Q: What does DFT-r2SCAN give for the potassium lithium magnesium oxide KLiMg3O4 in #8?
A: The hole effective mass m_h* harmonically averaged over directions is 3.257 mₑ.

Q: What does DFT-PBEsol give for the iridium platinum silicide IrPtSi in #216?
A: The bulk elastic modulus is 261 GPa.

Task: estimate the DFT-PBEsol result for CdGa2O4 in P-42m (+2.4% biaxial strain in the (001) plane, other dimensions held).
Answer: computed min. direct gap 1.315 eV
Measurements on unstrained CdGa2O4 (Fd-3m) find a band gap of 3.5 eV (powder, diffuse reflectance).

Task: estimate the PET-OMat-S (machine-learned potential) result for the indium scandium aluminum antimonide InScAl2Sb4 in #82.
Answer: enthalpy of formation -0.18 eV/atom

Q: What does DFT-HSE06 give for SrAg2Te2 in P-3m1 (on the lattice of CaAg2Te2)?
A: The computed VBM–CBM gap is 1.86 eV.

Q: What does DFT-PBEsol give for the Re-Ag compound Re3Ag in #65?
A: The average DOS within approximately ±0.2 eV of the Fermi level is 0.753 states/eV per atom and the mean Fermi speed is 5.507 10⁵ m/s.

Q: What does DFT-PBEsol give for InTe in Fm-3m (-1% uniaxial strain along [111]) (remark: without LO-TO splitting)?
A: The highest phonon wavenumber at q = 0 (without LO–TO splitting) is 90 1/cm.

Task: estimate the DFT-PBEsol result for the silver gallium aluminum sulfide Ag2GaAlS4 in #82.
Answer: enthalpy of formation -0.64 eV/atom

Q: What does DFT-HSE06 give for the scandium tantalum niobium oxide Sc2TaNbO8 in #3 (remark: doubtful)?
A: The hole effective mass m_h* harmonically averaged over directions is 2.296 mₑ.

Task: estimate the DD-r2SCANH result for LiAlSe2 in P-3m1.
Answer: computed VBM–CBM gap 3.04 eV
Experiment gives LiAlSe2 (Pna21) a band gap of 3.6 eV (powder, optical band gap).

Task: estimate the SevenNet-l3i5 (machine-learned potential) result for the potassium lithium oxide K3LiO2 in #72.
Answer: cell volume per atom 20.6 Å³/atom

Q: What does PET-OMat-S (machine-learned potential) give for the zinc copper silicide Zn4CuSi in #123 (remark: without LO-TO splitting)?
A: The highest phonon wavenumber at q = 0 (without LO–TO splitting) is 252 1/cm.

Q: What does DFT-HSE06 give for Cu2ZnSnSe3Te in #8 (ε_biax = +1.2% in the (001) plane)?
A: The cell volume per atom is 25.0 Å³/atom.

Q: What does DFT (LDA) give for CsKSbH in P3m1?
A: The cell volume per atom is 32.6 Å³/atom.

Q: What does DFT-PBEsol give for BaMgAsF in P4/nmm (on the lattice of BaMgPF)?
A: The static ε_r is 13.3.

Task: estimate the DFT-HSE06 result for PbGeSi8 in #160 (remark: doubtful: it includes the strain energy of another functional's geometry).
Answer: enthalpy of formation 0.16 eV/atom